DFT results

Crystal, Space group, Case, Theory, Remark, Result, measured
BaSrHf2O6, Fm-3m, -3.6% biaxial strain in the (001) plane, r²SCAN, doubtful, elastic strain energy 53.19 meV/atom, -
Nb2WCrN4, Amm2, -2% biaxial strain in the (001) plane, GGA-PBE, -, density of states within about 0.2 eV of the Fermi energy 0.342 states/eV per atom; DOS spin polarization near E_F 53.59 %; largest atomic spin magnetic moment 1.401 μ_B, -
ordered ZnS₀.₅Te₀.₅, "P3m1, #156", external pressure of 1 GPa, HSE06@PBE, -, theoretical band gap 1.04 eV, ZnS0.5Te0.5 (alloy) at ambient pressure: band gap = 2.36 eV
YFe₄Al₈, "I4/mmm, #139", -, RPBE, -, density of states within about 0.4 eV of the Fermi energy 0.552 states/eV per atom; DOS spin polarization near E_F -31.47 %; largest atomic spin magnetic moment 1.475 μ_B, -
rock salt YSb, -, -, GGA-PBE, -, mean atomic volume 29.7 Å³/atom, volume = 29.28 Å³/atom (diffraction)
ordered Al₀.₅Ga₀.₅N, "P3m1, #156", biaxially strained by -1% in the (112̄0) plane, GW (G0W0@PBE), -, theoretical band gap 4.41 eV, -
ordered Sn₀.₅Ge₀.₅O₂, "Cmmm, #65", +3% [001] uniaxial strain, WC, doubtful: it includes the strain energy of another functional's geometry, elastic strain energy 13.83 meV/atom, -
NaAuSe, P4/nmm, -, PET-OMat-S (machine-learned potential), -, second-order elastic constant C44 10.85 GPa; polycrystalline Poisson's ratio ν (Hill average) 0.384; polycrystalline longitudinal elastic wave velocity v_l 2.548 km s⁻¹; aggregate shear-wave velocity V_S 1.105 km s⁻¹; Debye temperature from elastic constants 132.5 K, -
ordered Mo₀.₅W₀.₅S₂, -, "free-standing 2D crystal, +3% equibiaxial in-plane strain", HSE06, -, theoretical band gap 1.75 eV, -
SiGe, Cm, "+3% uniaxial strain along [100], other dimensions held", GGA-PBEsol, -, average nearest-neighbor distance ⟨d_NN⟩ 2.414 Å; shortest Ge–neighbor distance in the first coordination shell 2.414 Å; longest center-to-vertex distance in the Ge coordination polyhedron 2.513 Å, -
RhCoAs, "Pnma, #62", +3.6% [010] uniaxial strain, GGA-PBEsol, -, net magnetization 0.11 μB per atom, -
L12 AgAu₃, "Pm3̄m, #221", -, EAM (force field), -, mean atomic volume 16.8 Å³/atom, -
CoFeB, "Ima2, #46", biaxially strained by +0.8% in the (001) plane, MACE-MPA-0 (machine-learned potential), -, "elastic strain energy 1.671 meV/atom; average in-plane normal stress (+ tensile, − compressive) 3.760 GPa", -
ordered W₀.₅Mo₀.₅S₁.₅Se₀.₅, "P3m1, #156", biaxially strained by -1.5% in the (0001) plane, PBE+D3(BJ), -, static ε_r 12.8, -
ordered YSc₁.₅Al₀.₅N₃, "C2/m, #12", -, HSE06+D3(BJ), -, theoretical band gap 1.23 eV, -
cubic NaTaO3, Pm-3m, -, LDA, doubtful, average electron effective mass 0.40 m₀, -